Simulation summary

FeSeS (P21212), 2 + 2 superlattice | DFT-PBEsol | lattice thermal conductivity at 300 K, averaged over x, y and z: 21.39 W m-1 K-1 | isotopically pure lattice thermal conductivity κ_pure at 300 K, averaged over x, y and z: 23.30 W m-1 K-1
BN (P-6m2, #187) | rev-vdW-DF2 (remark: doubtful) | lattice thermal conductivity at 300 K, averaged over x, y and z: 247.9 W m-1 K-1 | lattice thermal conductivity perpendicular to the c axis at 300 K: 368.9 W m-1 K-1 | isotopically pure lattice thermal conductivity κ_pure at 300 K, averaged over x, y and z: 303.1 W m-1 K-1 [lab value: BN (cubic, F-43m): thermal conductivity = 748 W/(m K) (300 K); BN (h-BN, P63/mmc): thermal conductivity = 602 W/(m K) (in the basal plane, 298 K, trilayer, uncertainty 247)]
zinc-blende GaP (F-43m) | PET-OMAD-S (machine-learned potential) | lattice thermal conductivity at 300 K, averaged over x, y and z: 95.45 W m-1 K-1 | isotopically pure lattice thermal conductivity κ_pure at 300 K, averaged over x, y and z: 106.3 W m-1 K-1 [lab value: thermal conductivity = 100 W/(m K) (300 K)]
GeSi3 (P3m1, #156), under biaxial strain of -0.8% in the (0001) plane | PET-OMat-S (machine-learned potential) | lattice thermal conductivity at 300 K, averaged over x, y and z: 66.51 W m-1 K-1 | lattice thermal conductivity perpendicular to the c axis at 300 K: 73.49 W m-1 K-1 | phonon thermal conductivity along the c-axis at 300 K: 52.53 W m-1 K-1 | isotopically pure lattice thermal conductivity κ_pure at 300 K, averaged over x, y and z: 75.01 W m-1 K-1 [lab value: Si0.75Ge0.25 (alloy, amorphous): thermal conductivity = 0.76 W/(m K) (298 K, cross-plane, sputtered film), thermal conductivity = 0.76 W/(m K) (298 K, sputtered film, out-of-plane), thermal conductivity = 0.76 W/(m K) (film, differential 3-omega)]
RbCaSb (P4/nmm, #129) | PET-MAD-S 1.6 (machine-learned potential) | lattice thermal conductivity at 300 K, averaged over x, y and z: 1.863 W m-1 K-1 | lattice thermal conductivity perpendicular to the c axis at 300 K: 2.157 W m-1 K-1 | phonon thermal conductivity along the c-axis at 300 K: 1.275 W m-1 K-1 | isotopically pure lattice thermal conductivity κ_pure at 300 K, averaged over x, y and z: 1.888 W m-1 K-1
RbCaAs (P4/nmm) | PET-MAD-S 1.6 (machine-learned potential) | lattice thermal conductivity at 300 K, averaged over x, y and z: 1.578 W m-1 K-1 | lattice thermal conductivity perpendicular to the c axis at 300 K: 1.929 W m-1 K-1 | phonon thermal conductivity along the c-axis at 300 K: 0.874 W m-1 K-1 | isotopically pure lattice thermal conductivity κ_pure at 300 K, averaged over x, y and z: 1.594 W m-1 K-1
Ca3PCl3 (Pm-3m), +1.5% biaxial strain in the (001) plane | PET-MAD-S 1.6+D3(BJ) (machine-learned potential) | lattice thermal conductivity at 300 K, averaged over x, y and z: 4.100 W m-1 K-1 | lattice thermal conductivity perpendicular to the c axis at 300 K: 3.848 W m-1 K-1 | phonon thermal conductivity along the c-axis at 300 K: 4.605 W m-1 K-1 | isotopically pure lattice thermal conductivity κ_pure at 300 K, averaged over x, y and z: 4.160 W m-1 K-1
NaCl-type BaTe | DFT-PBEsol | lattice thermal conductivity at 300 K, averaged over x, y and z: 7.856 W m-1 K-1 | isotopically pure lattice thermal conductivity κ_pure at 300 K, averaged over x, y and z: 8.070 W m-1 K-1
MgZn2S3 (I-4m2) | PET-OMat-S (machine-learned potential) | lattice thermal conductivity at 300 K, averaged over x, y and z: 14.49 W m-1 K-1 | lattice thermal conductivity perpendicular to the c axis at 300 K: 15.73 W m-1 K-1 | isotopically pure lattice thermal conductivity κ_pure at 300 K, averaged over x, y and z: 14.99 W m-1 K-1
t-ZrO2, at a pressure of 2.5 GPa | PET-MAD-S 1.6 (machine-learned potential) | lattice thermal conductivity at 300 K, averaged over x, y and z: 5.433 W m-1 K-1 | lattice thermal conductivity perpendicular to the c axis at 300 K: 5.928 W m-1 K-1 | phonon thermal conductivity along the c-axis at 300 K: 4.442 W m-1 K-1 | isotopically pure lattice thermal conductivity κ_pure at 300 K, averaged over x, y and z: 5.453 W m-1 K-1 [lab value: ZrO2 (tetragonal (Y-TZP), P42/nmc) at ambient pressure: thermal conductivity = 3 W/(m K) (ceramic, yttria-stabilised); ZrO2 (tetragonal, P42/nmc) at ambient pressure: thermal conductivity = 2.5 W/(m K) (ceramic, 293 K, Y2O3-stabilised (Y-TZP))]
CaCdC2O6 (R-3, #148) | PET-OMat-S (machine-learned potential) | lattice thermal conductivity at 300 K, averaged over x, y and z: 3.053 W m-1 K-1 | lattice thermal conductivity perpendicular to the c axis at 300 K: 3.245 W m-1 K-1 | phonon thermal conductivity along the c-axis at 300 K: 2.669 W m-1 K-1 | isotopically pure lattice thermal conductivity κ_pure at 300 K, averaged over x, y and z: 3.080 W m-1 K-1
fluorite-type SrCl2 (Fm-3m), -1% biaxial strain in the (110) plane | PET-MAD-S 1.6 (machine-learned potential) | lattice thermal conductivity at 300 K, averaged over x, y and z: 2.831 W m-1 K-1 | isotopically pure lattice thermal conductivity κ_pure at 300 K, averaged over x, y and z: 2.850 W m-1 K-1 [lab value: unstrained SrCl2 (Fm-3m): thermal conductivity = 2.3 W/(m K) (300 K)]
Ga3AlSb4 (P-43m, #215) | PET-MAD-S 1.6 (machine-learned potential) | lattice thermal conductivity at 300 K, averaged over x, y and z: 40.31 W m-1 K-1 | isotopically pure lattice thermal conductivity κ_pure at 300 K, averaged over x, y and z: 41.06 W m-1 K-1
β-cristobalite SiO2 (I-42d, #122), +2% uniaxial strain parallel to [001] | DFT-PBEsol (remark: doubtful) | lattice thermal conductivity at 300 K, averaged over x, y and z: 10.03 W m-1 K-1 | lattice thermal conductivity perpendicular to the c axis at 300 K: 10.05 W m-1 K-1 | phonon thermal conductivity along the c-axis at 300 K: 9.993 W m-1 K-1 | isotopically pure lattice thermal conductivity κ_pure at 300 K, averaged over x, y and z: 10.05 W m-1 K-1 [lab value: unstrained SiO2 (amorphous, fused silica (transparent)): thermal conductivity = 1.38 W/(m K); unstrained SiO2 (quartz, P3121): thermal conductivity = 6.7 W/(m K) (single crystal, in the basal plane, 298 K), thermal conductivity = 11 W/(m K) (single crystal, along c, 273 to 290 K)]
rock-salt CaS (Fm-3m, #225) | DFT-PBEsol | lattice thermal conductivity at 300 K, averaged over x, y and z: 27.62 W m-1 K-1 | isotopically pure lattice thermal conductivity κ_pure at 300 K, averaged over x, y and z: 29.72 W m-1 K-1
antifluorite Li2Te (Fm-3m, #225), at a pressure of 1.5 GPa | PET-OMat-S (machine-learned potential) | lattice thermal conductivity at 300 K, averaged over x, y and z: 9.510 W m-1 K-1 | isotopically pure lattice thermal conductivity κ_pure at 300 K, averaged over x, y and z: 10.25 W m-1 K-1
Ba2ZnTeO6 (Fm-3m, #225) | PET-OMAD-S (machine-learned potential) | lattice thermal conductivity at 300 K, averaged over x, y and z: 3.050 W m-1 K-1 | isotopically pure lattice thermal conductivity κ_pure at 300 K, averaged over x, y and z: 3.070 W m-1 K-1
hexagonal La2O2S, at a pressure of 6 GPa | PET-OMat-S+D3(BJ) (machine-learned potential) | lattice thermal conductivity at 300 K, averaged over x, y and z: 17.54 W m-1 K-1 | lattice thermal conductivity perpendicular to the c axis at 300 K: 18.89 W m-1 K-1 | phonon thermal conductivity along the c-axis at 300 K: 14.83 W m-1 K-1 | isotopically pure lattice thermal conductivity κ_pure at 300 K, averaged over x, y and z: 17.56 W m-1 K-1 [lab value: La2O2S (hexagonal, P-3m1) at ambient pressure: thermal conductivity = 0.05 W/(cm K) (single crystal)]
ZnO (F-43m) | PET-OMAD-S (machine-learned potential) | lattice thermal conductivity at 300 K, averaged over x, y and z: 50.82 W m-1 K-1 | isotopically pure lattice thermal conductivity κ_pure at 300 K, averaged over x, y and z: 56.34 W m-1 K-1 [lab value: ZnO (P63mc): thermal conductivity = 0.6 W/(cm K)]
zinc-blende ZnS (F-43m) | DFT-PBEsol (remark: doubtful) | lattice thermal conductivity at 300 K, averaged over x, y and z: 40.63 W m-1 K-1 | isotopically pure lattice thermal conductivity κ_pure at 300 K, averaged over x, y and z: 47.37 W m-1 K-1 [lab value: thermal conductivity = 0.26 W/(cm K) (zincblende, 300 K)]
GaAl2As2Sb (I-4m2, #119) | PET-OMat-S (machine-learned potential) (remark: doubtful) | lattice thermal conductivity at 300 K, averaged over x, y and z: 26.45 W m-1 K-1 | lattice thermal conductivity perpendicular to the c axis at 300 K: 29.18 W m-1 K-1 | phonon thermal conductivity along the c-axis at 300 K: 20.98 W m-1 K-1 | isotopically pure lattice thermal conductivity κ_pure at 300 K, averaged over x, y and z: 26.82 W m-1 K-1
cubic perovskite LiBaF3, at a pressure of 8 GPa | PET-OMat-S (machine-learned potential) | lattice thermal conductivity at 300 K, averaged over x, y and z: 4.436 W m-1 K-1 | isotopically pure lattice thermal conductivity κ_pure at 300 K, averaged over x, y and z: 4.463 W m-1 K-1
marcasite RuP2 | PET-OMAD-S (machine-learned potential) | lattice thermal conductivity at 300 K, averaged over x, y and z: 37.66 W m-1 K-1 | isotopically pure lattice thermal conductivity κ_pure at 300 K, averaged over x, y and z: 40.66 W m-1 K-1
anatase TiO2 (I41/amd, #141), under biaxial strain of +1.5% in the (110) plane | PET-MAD-S 1.6 (machine-learned potential) | lattice thermal conductivity at 300 K, averaged over x, y and z: 7.758 W m-1 K-1 | lattice thermal conductivity perpendicular to the c axis at 300 K: 9.409 W m-1 K-1 | phonon thermal conductivity along the c-axis at 300 K: 4.456 W m-1 K-1 | isotopically pure lattice thermal conductivity κ_pure at 300 K, averaged over x, y and z: 7.776 W m-1 K-1 [lab value: TiO2 (I41/amd): thermal conductivity = 13.9 W/(m K) (film, 345 nm, in the basal plane, 295 K, beam-offset time-domain thermoreflectance), thermal conductivity = 4.3 W/(m K) (film, 345 nm, along c, 295 K, time-domain thermoreflectance); TiO2 (anatase, I41/amd): thermal conductivity = 5.7 W/(m K) (300 nm polycrystalline sputtered film, through-thickness, electrical conductivity below 3 S/m, pulsed light heating thermoreflectance)]